DFT results

MgO3Si (C2/m), (001) surface, 11.1-Å-thick slab / DFT (r2SCAN) / ionization potential (IP) 6.32 eV
AlNbO4 (Cmmm), (010) surface, 9.7-Å-thick slab / DFT (PBE) / ionization potential (IP) 7.17 eV
AlAsGa2Sb2 (Imm2), (010) surface, 4.3-Å-thick slab / PBE+D3(BJ) / ionization potential (IP) 4.91 eV
Hg2SeTe (Pmc21), (110) surface, 7.7-Å-thick slab / hybrid DFT (HSE06) / ionization potential (IP) 5.51 eV
AlGaTe2 (P3m1), nanosheet, 2 ML / r²SCAN+D3(BJ) / ionization potential (IP) 5.43 eV
GeS (R3m), (11-20) surface, 22.6-Å-thick slab / DFT (PBEsol) / ionization potential (IP) 4.67 eV; vs lab value: GeS (orthorhombic layered, Pnma): ionisation energy 5.74 eV (XPS)
In2CS (P3m1), (11-20) surface, 7.6 Å film / DFT-LDA / ionization potential (IP) 5.30 eV
2H-WSSe (P63mc), sheet, 2 layers / r²SCAN+rVV10 (remark: doubtful) / ionization potential (IP) 4.54 eV
BrClTl2 (R-3m), (11-20) surface, 4.5-Å-thick slab / DFT (PBEsol) / ionization potential (IP) 5.82 eV
GeMgN2 (P3m1), (11-20) surface, 6.4-Å-thick slab / vdW-DF-C09 / ionization potential (IP) 4.93 eV
Ge2SSe (Pmc21), nanosheet, 2 ML / DFT (r2SCAN) (remark: doubtful) / ionization potential (IP) 4.87 eV; vs lab value: Ge2SSe (alloy, Pnma): ionisation energy 5.6 eV (XPS)
Hf2S6Zr (C2/m), nanosheet, 2 ML / DFT-LDA / ionization potential (IP) 6.49 eV